MS-PBEl run on Ti2PdNiZn2In2 (space group P-4m2) finished: electronic density of states near the Fermi level (within about 0.2 eV) = 0.466 states/eV per atom
DFT-LDA run on SiGe7 (space group P-4m2) finished: volume = 22 Å3/atom
PBEsol+DMFT run on Ti2Au3Ag (space group P4mm), on the lattice of Sc2Au3Ag finished: largest persistent d-electron local moment in the paramagnet = 0.538 Bohr magnetons, largest equal-time local magnetic moment of any d shell = 1.732 Bohr magnetons, m*/m_band = 1.587
GGA-PBEsol run on CaMg2Sb2 (space group P-3m1) (remark: without LO-TO splitting) finished: ω_max(Γ) = 244 1/cm
GGA-PBEsol run on KGaO2 (space group P63/mmc) (remark: doubtful) finished: hole conductivity effective mass (directional harmonic mean) = 1.531 m_e
HISS run on FeSi-type RuSi, -3% uniaxial strain along [001] finished: calculated minimum direct band gap = 1.121 eV, ΔE vs. the undeformed cell = 10.56 meV per atom, uniaxial stress σ (positive in tension) = -9.278 GPa [observed: unstrained RuSi (P213): band gap = 0.31 eV (activated resistivity)]
PET-OMat-S (machine-learned potential) run on Co3Ga2B2 (space group Cmmm) finished: lowest optical phonon frequency at Γ (imaginary shown as negative) = 71.78 1/cm
OFR2 run on CaAg2 (space group C2/m) finished: electronic density of states near the Fermi level (within about 0.4 eV) = 0.387 states/eV per atom
r²SCAN run on BeCdSe2 (space group P-4m2), +0.5% biaxial strain in the (001) plane finished: volume = 23 Å3/atom
PET-OMAD-S (machine-learned potential) run on HfCd (space group P4/nmm) finished: GH = 43.95 GPa, E_VRH = 112.0 GPa, elastic stiffness constant C11 = 159.2 GPa, elastic stiffness constant C12 = 34.85 GPa, elastic stiffness constant C13 = 56.82 GPa, elastic stiffness constant C33 = 129.9 GPa
GGA-PBEsol run on Zr4ZnC2Sb (space group P-6m2) finished: volume = 17 Å3/atom
PBEsol+DMFT run on CoSi (space group P21/c) finished: largest persistent d-electron local moment in the paramagnet = 0.000 Bohr magnetons, largest equal-time local magnetic moment of any d shell = 1.315 Bohr magnetons, m*/m_band = 1.227